Computed values

Ta3Mo3CN3 [#99], W_Mo (next to 2 N), 1 in 12; r2SCAN; lattice constant a: 3.044 Å; lattice constant c: 12.64 Å; mean distance from the doped site to its 2 nearest neighbours: 2.173 Å; change in volume per atom: 0.025 %
BaSr2Fe2Si4O14 [#5]; optPBE-vdW; net magnetic moment: 0.35 μB/atom
Hf2Si [#140], Ga_Hf, 1 in 16; LDA (remark: doubtful: it includes the strain energy of another functional's geometry); substitution energy: 1.67 eV
TaCo2Cu [P4/mmm], Sc substituting for Ta, 1 in 8; r2SCAN+SOC (remark: doubtful: the average over energy may be far from the value at the Fermi level itself, and can even change the other way); density of states within about 0.4 eV of the Fermi level: 0.586 states/eV per atom
tetragonal Fe2B; HSE06; net spin moment of the cell: 40.82 μB; largest spin moment on one atom: 2.816 μB; vs lab value: ordered moment 1.9 μB (tetragonal CuAl2-type, for Fe)
ordered InP0.5Sb0.5 [#156], neutral Sb_i, 36-atom cell, from the pure elements; r2SCAN (remark: doubtful); formation energy: 2.35 eV
CoNiCu2 [#166]; HSE06 (remark: doubtful: it includes the strain energy of another functional's geometry); formation energy: 0.02 eV/atom
ZrTi2N3 [#164], P_N (site 2 of 4), 1 in 24; HSE06; density of states within about 0.4 eV of the Fermi level: 0.296 states/eV per atom
C2N2H5Cl [Cmc21], sheet, 3 layers; r2SCAN+D3(BJ) (remark: doubtful); electron affinity: 3.72 eV
P2S3 [#31], nanosheet, 3 layers; r2SCAN+D3(BJ); cleavage energy: 0.22 J/m2
Rh2AuIn [#123]; LDA; density of states within about 0.4 eV of the Fermi level: 0.876 states/eV per atom
ordered W0.75Mo0.25N [#31], neutral Vac_N (next to 1 Mo and 5 W), 32-atom cell; PBEsol; density of states within about 0.4 eV of the Fermi level: 0.447 states/eV per atom
Au3Ag2Zn2 [C2/m], (001) surface, 18.9 Å film; PBEsol; surface energy: 1.39 J/m2
SrV4O10 [#2], Ru_V (site 3 of 4), 1 in 8; r2SCAN; lattice constant a: 6.139 Å; lattice constant b: 7.386 Å; lattice constant c: 8.949 Å; mean distance from the doped site to its 5 nearest neighbours: 1.937 Å; change in volume per atom: 1.096 %
cubic V4GaSe8, Fe_V, 25% Fe; HSEsol; net spin moment of the cell: 4 μB; largest spin moment on one atom: 2.887 μB
(110)-oriented Zr2Pd2AlSb surface [#122], 11.0 Å film; HISS+SOC; ionization energy: 3.96 eV
(010)-oriented Rb2H2Te surface [#15], 11.8 Å film; SCAN+rVV10; electron affinity: 0.95 eV
(101)-oriented Ni2AuSn surface [#139], 8.8 Å film; HSE06; computed band gap: 0.00 eV
HfTaS2Se2 [Cm]; HSE06+D3(BJ) (remark: doubtful: it includes the strain energy of another functional's geometry); formation energy: -1.35 eV/atom
Ta6CN2 [#164]; r2SCAN; lattice constant a: 3.095 Å; lattice constant c: 14.65 Å
TaNb2Si5Ge [#1]; PBEsol; volume: 14.6 Å³/atom
In2Ga3BAs6 [#25]; r2SCAN; lattice constant a: 3.978 Å; lattice constant b: 3.978 Å; lattice constant c: 17.36 Å
Cd3SeTe2 [#21], As_Te (site 2 of 3), 12.5% As; r2SCAN; lattice constant a: 6.340 Å; lattice constant b: 19.32 Å; lattice constant c: 6.336 Å; mean distance from the doped site to its 4 nearest neighbours: 2.617 Å; change in volume per atom: -2.021 %
BaSr3Cu2 [C2/m], (110) surface, 8.3 Å film; vdW-DF2 (remark: doubtful: it includes the strain energy of another functional's geometry); surface energy: 0.42 J/m2